Calculated properties

Task: estimate the PBEsol result for orthorhombic TiWCoCu (Pmmm) (+2% axial strain along [001] at fixed cross-section) (remark: without LO-TO splitting).
Answer: top zone-centre optical mode 321 cm⁻¹

Q: What does PET-MAD-S 1.6 (machine-learned potential) give for Ba2Ga (I4/mcm) (remark: without LO-TO splitting)?
A: The top zone-centre optical mode is 102 cm⁻¹.

Q: What does PBEsol give for chalcopyrite copper thiogallate (remark: without LO-TO splitting)?
A: The top zone-centre optical mode is 364 cm⁻¹.
In the lab, CuGaS2 (I-42d) shows a highest zone-centre phonon of 372 cm⁻¹ (chalcopyrite, Raman spectroscopy).

Q: What does LDA give for rhombohedral Pb₄SSeTe₂ (R3̄m) (remark: without LO-TO splitting)?
A: The top zone-centre optical mode is 191 cm⁻¹.

Task: estimate the PET-OMat-S (machine-learned potential) result for Pd2In3 (P-3m1) (+2% uniaxial strain along [11-20]) (remark: without LO-TO splitting).
Answer: top zone-centre optical mode 172 cm⁻¹

Q: What does rev-vdW-DF2 give for tetragonal Ta₅V (P4/mmm) (remark: without LO-TO splitting)?
A: The top zone-centre optical mode is 202 cm⁻¹.

Q: What does r²SCAN give for tetragonal gallium(III) antimonide (P4₂/mnm) (remark: without LO-TO splitting)?
A: The top zone-centre optical mode is 234 cm⁻¹.
In the lab, GaSb (F-43m) shows a highest zone-centre phonon of 226 cm⁻¹ (by Raman scattering, on a bulk sample).

Task: estimate the r²SCAN result for Ga2AlN2As (P3m1) (at 4 GPa) (remark: without LO-TO splitting).
Answer: top zone-centre optical mode 728 cm⁻¹